First-principles data

According to PET-OMat-S (machine-learned potential), MnP-type chromium phosphide (space group Pnma) has a V/N of 12.2 Å³ per atom. Experimentally, CrP (Pnma) has a volume of 12.47 Å³/atom (diffraction).
At the r2SCAN meta-GGA level, pyrite-type platinum diarsenide shows a V/N of 18.1 Å³ per atom. Experimentally, it has a volume of 17.70 Å³/atom (diffraction).
According to PET-OMat-S (machine-learned potential), iron monoboride (FeB) (space group Pnma) has a V/N of 8.0 Å³ per atom. Experiment gives it a volume of 8.23 Å³/atom (300 K, diffraction).
At the r2SCAN+D4 level, Mg5CdSe6 (space group P3m1) shows a V/N of 26.5 Å³ per atom.
At the DFT (PBE) level, TaSi4C5 (space group Cm) shows a V/N of 11.3 Å³ per atom.
At the PET-OMAD-S (machine-learned potential) level, VTaIn2O8 (space group Amm2) shows a V/N of 14.2 Å³ per atom.
At the r2SCAN meta-GGA level, Al3GaSb4 (space group P-43m) shows a V/N of 29.3 Å³ per atom.
According to SevenNet-l3i5 (machine-learned potential), TiGeSi2N4O2 (space group P1) has a V/N of 13.4 Å³ per atom.
According to CHGNet 0.3.0 (machine-learned potential), indium vanadate (InVO4) (space group Cmcm) has a V/N of 14.4 Å³ per atom. Measurements on it find a volume of 13.53 Å³/atom (diffraction).
At the rVV10 level, lead bromide (PbBr2) (space group R-3m) shows a V/N of 35.7 Å³ per atom. Measurements on PbBr2 (Pnma) find a volume of 30.34 Å³/atom (diffraction).
At the rVV10 level, GePtS2Se2 (space group P2/m) shows a V/N of 21.4 Å³ per atom.
According to DFT (PBEsol), Ni4CoLa (space group Cmmm) has a V/N of 13.7 Å³ per atom.